Relaxed structures from a DFT study of Cu on Ge's site in GeSi (F-43m)

They can include metastable forms and reference structures, such as a clean host or a free molecule. Learned potentials proposed many of the starting structures, and made any amorphous part.

A periodic cell (CuGe26Si27, charge -1, net moment 2 μB), relaxed in DD-RSH-CAM with forces of up to 0.15 eV/Å left:
54
Lattice="-8.3202 0 8.3202 0 8.3202 8.3202 -8.3202 8.3202 0" pbc="T T T"
Ge -2.776 0.024 2.768
Si -4.162 4.17 4.152
Si -6.924 6.934 4.151
Si -9.703 9.726 4.16
Ge -5.547 0.024 5.537
Ge -2.765 2.794 5.55
Ge -8.318 8.315 5.539
Ge -5.558 5.533 5.553
Si -6.942 4.12 6.924
Si -9.7 6.928 6.932
Si -4.158 6.939 6.916
Si -12.474 9.724 6.933
Si -6.936 9.716 6.93
Si -9.701 12.517 6.931
Cu -8.324 0.027 8.311
Ge -8.322 5.514 8.314
Ge -2.754 5.587 8.332
Ge -11.093 8.313 8.316
Ge -5.547 8.315 8.313
Ge -13.892 11.052 8.345
Ge -8.319 11.11 8.316
Si -9.709 4.118 9.695
Si -12.484 6.935 9.711
Si -6.94 6.928 9.694
Si -15.284 9.571 9.675
Si -9.705 9.715 9.699
Si -4.162 9.729 9.689
Si -12.482 12.478 9.692
Si -6.937 12.521 9.698
Si -9.661 15.335 9.674
Ge -11.081 5.535 11.076
Ge -5.55 5.536 11.086
Ge -13.853 8.338 11.103
Ge -8.321 8.314 11.088
Ge -16.606 11.052 11.065
Ge -11.094 11.099 11.09
Ge -5.557 11.11 11.077
Ge -8.346 13.899 11.076
Si -9.719 6.94 12.478
Si -12.478 9.709 12.475
Si -6.945 9.73 12.472
Si -15.264 12.478 12.474
Si -9.696 12.481 12.475
Si -12.48 15.244 12.475
Ge -8.299 5.586 13.877
Ge -11.103 8.346 13.853
Ge -13.865 11.097 13.86
Ge -8.373 11.055 13.88
Ge -11.092 13.855 13.863
Si -9.667 9.58 15.281
Si -12.48 12.479 15.259
Si -15.283 15.335 15.289
Ge -11.072 11.054 16.584
Ge -13.881 13.901 16.611

A periodic cell (CuGe26Si27, charge -1), relaxed in DD-RSH-CAM:
54
Lattice="-8.3202 0 8.3202 0 8.3202 8.3202 -8.3202 8.3202 0" pbc="T T T"
Ge -2.688 0.005 2.684
Si -6.916 6.953 4.129
Si -9.683 9.715 4.13
Si -4.162 4.17 4.153
Ge -2.796 2.739 5.522
Ge -0.015 5.534 5.539
Ge -11.095 5.562 5.541
Ge -5.549 5.56 5.542
Ge -8.312 8.317 5.532
Si -6.93 4.153 6.924
Si -9.704 6.947 6.932
Si -4.133 6.952 6.907
Si -6.924 9.714 6.919
Si -9.729 12.447 6.906
Si -12.511 9.711 6.953
Cu -8.314 0.042 8.319
Ge -8.318 5.544 8.315
Ge -2.762 5.544 8.304
Ge -11.106 8.317 8.323
Ge -5.535 8.316 8.304
Ge -8.321 11.089 8.312
Ge -5.561 13.865 8.317
Ge -13.886 11.098 8.363
Si -15.34 9.653 9.634
Si -9.578 15.193 9.586
Si -9.711 4.155 9.702
Si -6.936 6.949 9.698
Si -12.513 6.954 9.715
Si -9.716 9.714 9.708
Si -4.135 9.713 9.676
Si -12.482 12.489 9.7
Si -6.917 12.455 9.716
Ge -11.1 5.559 11.08
Ge -5.541 5.566 11.09
Ge -8.331 8.317 11.098
Ge -13.897 8.396 11.061
Ge -16.595 11.107 11.075
Ge -11.105 11.101 11.103
Ge -5.53 11.065 11.101
Ge -8.312 13.858 11.088
Si -9.73 6.949 12.493
Si -12.479 9.682 12.476
Si -6.957 9.717 12.494
Si -15.25 12.489 12.471
Si -9.703 12.486 12.481
Si -12.478 15.273 12.476
Ge -5.635 8.324 13.941
Ge -11.062 8.393 13.888
Ge -13.85 11.103 13.852
Ge -8.365 11.097 13.879
Si -9.617 9.643 15.322
Si -12.472 12.488 15.254
Si -15.389 15.192 15.357
Ge -11.07 11.091 16.587

A periodic cell (CuGe26Si27, charge +1), relaxed in r2SCAN with forces of up to 0.16 eV/Å left:
54
Lattice="-8.3202 0 8.3202 0 8.3202 8.3202 -8.3202 8.3202 0" pbc="T T T"
Ge -2.786 0.067 2.777
Ge -2.758 5.506 2.754
Ge -8.325 5.604 2.757
Ge -5.489 8.292 2.825
Si -4.161 4.145 4.152
Si -6.921 6.923 4.185
Si -9.693 9.716 4.18
Ge -5.54 0.067 5.525
Ge -11.089 5.553 5.546
Ge -2.819 8.3 5.496
Ge -2.76 2.799 5.557
Ge -5.559 5.503 5.558
Ge -8.313 8.317 5.557
Si -6.952 4.097 6.935
Si -9.693 6.922 6.941
Si -4.188 6.928 6.917
Si -12.458 9.712 6.942
Si -6.943 9.725 6.936
Si -9.701 12.521 6.932
Cu -8.324 0.128 8.31
Ge -8.325 5.504 8.314
Ge -13.884 5.609 8.31
Ge -2.751 5.614 8.313
Ge -11.077 8.316 8.32
Ge -5.564 8.319 8.307
Ge -13.892 11.041 8.339
Ge -8.32 11.132 8.314
Si -9.698 4.095 9.689
Si -12.451 6.923 9.711
Si -6.953 6.924 9.68
Si -15.22 9.522 9.748
Si -9.699 9.725 9.69
Si -4.18 9.718 9.68
Si -12.484 12.478 9.707
Si -6.939 12.524 9.695
Si -9.684 15.338 9.703
Ge -5.558 5.559 11.076
Ge -8.327 8.319 11.068
Ge -16.609 11.044 11.07
Ge -11.088 11.106 11.081
Ge -5.564 11.117 11.069
Si -9.717 6.929 12.446
Si -12.475 9.725 12.479
Si -6.955 9.721 12.45
Si -15.248 12.48 12.475
Si -9.707 12.484 12.47
Si -12.481 15.232 12.474
Ge -8.318 5.611 13.876
Ge -13.871 11.107 13.868
Ge -8.367 11.051 13.874
Si -9.729 9.541 15.212
Si -12.48 12.481 15.248
Si -15.26 15.338 15.26
Ge -11.076 11.047 16.594
